Computed values

- K2TiO3 [Cmcm]: hybrid DFT (HSE06) theoretical electronic band gap 5.19 eV
- As1 O4 V1 [P2$_1$3, #198]: DFT (r2SCAN) theoretical electronic band gap 3.41 eV
- Ba1 Nb2 O11 P2 [R$\bar{3}$m, #166]: G0W0 with spin-orbit coupling theoretical electronic band gap 4.18 eV; vs expt.: band gap = 3.55 eV (powder, UV/Vis spectroscopy)
- LaRhO3 [Pnma]: hybrid DFT (HSE06) theoretical electronic band gap 2.14 eV; vs expt.: band gap = 1.35 eV
- lithium tungstate [I$\bar{4}$2d, #122]: hybrid DFT (HSE06) theoretical electronic band gap 6.53 eV; vs expt.: Li2WO4 (R-3): optical gap = 3.5 eV (indirect-transition Tauc fit, Kubelka-Munk Tauc plot)
- Hf3AsN3 [C2/m]: G0W0 with spin-orbit coupling theoretical electronic band gap 0.96 eV
- thallium uranate [Cmce, #64]: DFT (r2SCAN) theoretical electronic band gap 1.88 eV
- K1 Te3 Y1 Zn1 [Cmcm, #63]: DD-r²SCANH with spin-orbit coupling theoretical electronic band gap 2.27 eV